Calculated properties

Ti6N5 (C2/m); r2SCAN+rVV10; mean atomic volume 10.2 Å³ per atom
Ca6TiO8 (Fm-3m); r2SCAN; K0 115 GPa
(10-11) Ti2Ni3Be surface (P63/mmc); r2SCAN; γ_surf 2.34 J/m^2
SrNi3 (R-3m); r2SCAN; mean atomic volume 15.4 Å³ per atom
Sr2PtCu (P21/m); r2SCAN; elastic shear modulus 22 GPa; elastic modulus 57 GPa
chalcopyrite CuBSe2, Ge at the Se position; the study of a defect (r2SCAN, against HSE06's band edges); energy of formation of the defect with the Fermi energy at the gap centre, in the growth limit that favours it 2.53 eV
TbY2Ni (Pnma); r2SCAN; volumetric mass density 6.19 g/cm3; energy relative to the most stable decomposition products 2 meV per atom; density of states at the Fermi level 0.94 per eV per atom
Rh3Cu5 (R-3m); r2SCAN; volumetric mass density 10.37 g/cm3; energy relative to the most stable decomposition products 51 meV per atom; cohesive energy 4.42 eV per atom; density of states at the Fermi level 0.84 per eV per atom
B2 ScIr; RPA on RPBE's orbitals, for r2SCAN's lowest face; γ_RPA 2.42 J/m^2
α-strontium metatantalate; G0W0 from r2SCAN; bandgap calculated with G0W0 5.35 eV; vs experimental value: band gap = 4.4 eV (powder, diffuse-reflection absorption spectroscopy)
Na4SeO5 (P-1); r2SCAN; K0 54 GPa
HfBi2 (Pnnm); r2SCAN; K0 76 GPa
stannite Cu2MnGeTe4; r2SCAN; net magnetization 0.00 μ_B/atom
Dy5Hg2Sn (I4/mcm); r2SCAN; volumetric mass density 10.10 g/cm3; density of states at the Fermi level 0.468 per eV per atom
Y2CoMnO6 (P21/c); r2SCAN; maximum on-site magnetic moment 2.59 μB; Js 0.00 T; energy advantage of parallel spin alignment over the best alternative arrangement -1 meV per magnetic atom
CuMn2O6 (P-31m); r2SCAN+U; mean atomic volume 9.4 Å³ per atom
RbCeCuTe4 (P4/nmm), (001) surface; r2SCAN+rVV10; γ_surf 0.39 J/m^2
ThCu2Sn2 (P4/nmm); r2SCAN; A({001})/A_total from the Wulff construction 0.0 %
(001) Sn4Se3S surface (Pm); r2SCAN; γ_surf 0.13 J/m^2
UPtSn (P-62m); r2SCAN; maximum on-site magnetic moment 2.52 μB; Js 0.00 T; Fermi-level spin polarization magnitude 0.00 %; energy advantage of parallel spin alignment over the best alternative arrangement -8 meV per magnetic atom
HfVAs (I4/mmm); r2SCAN; elastic shear modulus 71 GPa; elastic modulus 185 GPa
LiIrSn2 (Cmcm); r2SCAN; equilibrium crystal shape (ECS) elongation 1.05; flatness of the crystal's equilibrium form 1.46; percentage area of the main crystallographic form in the equilibrium habit 27.1 %; average surface energy γ_avg of the Wulff particle 0.83 J/m^2; formation energy of a 5 nm nanoparticle -0.210 eV per atom; Wulff shape sphericity Ψ 0.92
Co2AlSi2 (P-3m1); LDA; volumetric mass density 5.69 g/cm3; energy relative to the most stable decomposition products 30 meV per atom; density of states at the Fermi level 0.28 per eV per atom
gadolinium orthotantalate (P2/c); HSE06; calculated Eg 5.71 eV